{"formula": "manganese zinc carbide Mn3ZnC", "sg": "Pm-3m, cubic", "xc": "mBEEF", "mean density of states in a window of roughly ±0.4 eV centred on E_F [states/eV per atom]": 0.392, "spin polarization around the Fermi energy [%]": -15.28, "largest single-site spin moment (m_max) [μB]": 3.469, "observed": "ordered moment = 1.3 μB (powder, for Mn, 295 K, neutron diffraction)"}
{"formula": "CdZrZn intermetallic", "sg": "P4/nmm, tetragonal", "xc": "SOGGA11", "mean density of states in a window of roughly ±0.4 eV centred on E_F [states/eV per atom]": 0.559}
{"formula": "bcc Mo", "xc": "revTPSS", "mean density of states in a window of roughly ±0.4 eV centred on E_F [states/eV per atom]": 0.652, "direction-averaged Drude plasma frequency [eV]": 8.631, "direction-averaged resistivity scaling figure of merit (ρ_0λ) [10⁻¹⁶ Ω m²]": 6.086, "observed": "plasma energy = 7.2 eV (295 K, Drude fit); Mo (Im-3m): product of resistivity and mean free path = 6.2 10⁻¹⁶ Ω m² (film, 295 K, by Fuchs' model, Fuchs-Sondheimer fit of resistivity against thickness)"}
{"formula": "AuSn intermetallic", "sg": "I4/mmm, tetragonal", "xc": "WC", "mean density of states in a window of roughly ±0.4 eV centred on E_F [states/eV per atom]": 0.456}
{"formula": "hafnium tantalum oxide HfTaO4", "sg": "I41md, tetragonal", "case": "with the lattice vectors of HfVO4", "xc": "HSE", "remark": "doubtful: the run may have ended in a false, metastable or unconverged electronic or spin state", "mean density of states in a window of roughly ±0.4 eV centred on E_F [states/eV per atom]": 0.351}
{"formula": "V5WN6", "sg": "P-62m", "xc": "GGA-PBEsol", "mean density of states in a window of roughly ±0.4 eV centred on E_F [states/eV per atom]": 0.244, "modulus of rigidity (Hill average) [GPa]": 290.7, "VRH-averaged elastic modulus E [GPa]": 691.0, "highest phonon frequency at q = 0 for the cell used in the calculation [cm^-1]": 705.9, "ν_H": 0.189, "speed of sound (longitudinal, polycrystalline) [km/s]": 9.523}
{"formula": "Sc2ZnAl intermetallic", "sg": "Cmmm, orthorhombic", "xc": "LDA", "mean density of states in a window of roughly ±0.4 eV centred on E_F [states/eV per atom]": 0.656}
{"formula": "Pt", "sg": "Fm-3m", "xc": "LDA", "mean density of states in a window of roughly ±0.4 eV centred on E_F [states/eV per atom]": 1.473}
{"formula": "Cu4Ag4Ge", "sg": "I4/mmm", "xc": "r2SCAN+D3(BJ)", "mean density of states in a window of roughly ±0.4 eV centred on E_F [states/eV per atom]": 0.268, "energy relative to the composition-weighted average of Cu8Ge and Ag8Ge in their I4/mmm forms [meV atom⁻¹]": 124.0}
{"formula": "ZrPd2 intermetallic", "sg": "Fmmm, orthorhombic", "xc": "r²SCAN", "mean density of states in a window of roughly ±0.4 eV centred on E_F [states/eV per atom]": 0.516, "highest phonon frequency at q = 0 for the cell used in the calculation [cm^-1]": 199.5}
{"formula": "Pt3Co", "sg": "Pm-3m", "xc": "GGA-PBEsol", "mean density of states in a window of roughly ±0.4 eV centred on E_F [states/eV per atom]": 1.329, "spin polarization around the Fermi energy [%]": -42.95, "highest phonon frequency at q = 0 for the cell used in the calculation [cm^-1]": 229.2, "largest single-site spin moment (m_max) [μB]": 1.936, "observed": "ordered moment = 1.64 μB (for Co, polarized neutron diffraction)"}
{"formula": "W3Fe intermetallic", "sg": "R-3m, rhombohedral", "xc": "vdW-DF", "mean density of states in a window of roughly ±0.4 eV centred on E_F [states/eV per atom]": 0.677, "largest single-site spin moment (m_max) [μB]": 2.028}